Crystal, Symmetry, Case, Functional, Remark, Result, experiment
TaNb2Mo3, Pmma, "(100) slab, 9.1 Å thick film", HSE06, doubtful: it includes the strain energy of another functional's geometry, surface energy 2.72 J/m2, -
MgSc5Cu3Ni3, Imm2, -, r2SCAN, -, volume 16.0 Å³/atom, -
ScNiGa2, Cmcm, "(001) slab, 12.8 Å thick film", r2SCAN, -, density of states within about 0.2 eV of the Fermi level 0.530 states/eV per atom, -
FeAs (iron monoarsenide), -, "film with its surfaces parallel to the (001) planes, ~9 Å thick", PBEsol, not the ground state; doubtful, magnetic moment 0.35 μB/atom, -
Y2Rh3PdGa4, C222, "Ti_Y center, sublattice concentration 1/6", HSE06, -, density of states within about 0.4 eV of the Fermi level 0.420 states/eV per atom, -
In5N2As2Sb, Cm, "(010) slab, 6.0 Å thick film", PBEsol, -, electron affinity 4.30 eV, -
Cs2MgSi, Cmcm, -, B1WC, -, volume 40.3 Å³/atom, -
ordered ZnS0.75Se0.25, R3m, "Hg_Zn center (site 3 of 4), sublattice concentration 1/16", vdW-DF2, doubtful: it includes the strain energy of another functional's geometry, substitution energy 1.64 eV, -
Ba2Au, I4/mmm, "Sr_Ba center, sublattice concentration 1/18", PBEsol, -, density of states within about 0.4 eV of the Fermi level 0.877 states/eV per atom, -
Y6SbP2S3, P-1, "Cl_S center (site 2 of 2), sublattice concentration 1/9", PET-OMAD-S (machine-learned potential), -, substitution energy 1.13 eV, -
HfZrTi6Mn4, I4/mmm, -, r2SCAN, -, volume 15.4 Å³/atom, -
zinc-blende scandium(III) nitride, -, -, PBEsol, -, volume 14.2 Å³/atom, ScN (Fm-3m): volume = 11.46 Å³/atom (diffraction)